Computed values

* lead telluride (space group No. 194), under uniaxial strain of +1.6% in the [11-20] direction, other dimensions fixed: r²SCAN (remark: without LO-TO splitting) highest Γ-point phonon frequency 105 cm-1; vs expt.: unstrained PbTe (rocksalt, Fm-3m): highest zone-centre phonon = 25.81 cm⁻¹ (single crystal, 100 K, inelastic neutron scattering)
* Pt₆Te₃Se (space group No. 146): r²SCAN (remark: without LO-TO splitting) highest Γ-point phonon frequency 187 cm-1
* AgInTe2O8 (space group C2/m), -1.5% biaxial strain in the (001) plane: HSE (remark: without LO-TO splitting) highest Γ-point phonon frequency 880 cm-1
* Ba₂Se₃ (space group No. 109): SOGGA (remark: without LO-TO splitting) highest Γ-point phonon frequency 252 cm-1